First-principles data

| Formula | Space group | Method | Atomic volume [Å³ per atom] | lab value |
|---|---|---|---|---|
| Fe2NiNO | I4mm | GGA-PBE | 10.2 | - |
| In4AlP4As | Cm | GGA-PBEsol | 24.8 | - |
| Si₂CGe | #31 | GGA-PBEsol | 15.5 | - |
| PdS₂ | #61 | PET-OMAD-S (machine-learned potential) | 18.6 | volume 18.99 Å³/atom (diffraction) |
| β-HgS | - | r²SCAN | 26.2 | volume 25.05 Å³/atom (diffraction) |
| γ′-Cu₃Al | - | PET-OMAD-S (machine-learned potential) | 12.0 | - |
| Al3InN4 | P-43m | PET-OMat-S (machine-learned potential) | 11.8 | - |
| In4GaAs3Sb2 | Cm | MACE-MPA-0 (machine-learned potential) | 31.0 | - |